Computed values

HISS predicts that Hf2TiN3 (space group Immm) has a volume of 10.8 Å³/atom.
r2SCAN meta-GGA gives MnCo2Al (space group Fm-3m) (ε_biax = +2.4% in the (111) plane, all other strains zero) a net moment of 1.07 μB/atom. In the lab, unstrained MnCo2Al (Fm-3m) shows a saturation moment per atom of 1.01 μB (bulk).
GAM gives Na4AuBr3 (space group Cmmm) a bulk modulus of 17 GPa.
HSE06 hybrid DFT gives AlPO4 (space group Cmmm) (on the lattice of AlAsO4) a calculated smallest direct gap of 3.757 eV.
rMS-RPBEl predicts that As2O2Te (space group I4/mmm) has a volume of 15.8 Å³/atom.
B3LYP predicts that wolframite-type GaTaO4 (space group P2/c) (+1.2% biaxial strain in the (001) plane) has a calculated band gap of 5.36 eV. Measurements on unstrained GaTaO4 (P2/c) find a band gap of 4.61 eV (powder, diffuse reflectance).
HSE06+D3 gives CaAgSeI (space group R-3m) a volume of 29.6 Å³/atom.
r2SCAN meta-GGA predicts that NaTaN2 (space group R-3m) (external pressure of 5 GPa) has a change in volume of -3.305 %.
DFT (PBEsol) gives MgV2O5 (space group Cmcm) a volume of 12.6 Å³/atom.
r2SCAN meta-GGA gives Al2B3N5 (space group R3m) (external pressure of 20 GPa) a lattice constant a of 2.726 Å, a lattice constant c of 33.64 Å, a density of 3.600 g/cm³, a mean distance to the nearest neighbour of 1.594 Å, a shortest distance from N to its first shell of neighbours of 1.498 Å and a longest distance from N to its first shell of neighbours of 1.836 Å.
TM predicts that SnBiO2Cl (space group I4mm) (remark: doubtful: it includes the strain energy of another functional's geometry) has an energy of formation of -1.44 eV/atom.
r2SCAN meta-GGA predicts that K2AlInO4 (space group P2/m) has a static permittivity of 12.1.
MACE-MPA-0 (machine-learned potential) predicts that In2Te (space group R-3m) (external pressure of 8 GPa) (remark: without LO-TO splitting) has a top optical phonon of 155 cm-1.
SevenNet-0 (machine-learned potential) predicts that ScZn2BiO6 (space group R3) has a lowest optical phonon at the zone centre (negative if imaginary) of 73.32 cm⁻¹.
SG4 predicts that K2InGaH4 (space group Amm2) has an energy of formation of -0.12 eV/atom.
r2SCAN meta-GGA gives Ba2AlIn3O8 (space group P3) a mean electron mass of 0.36 m_e.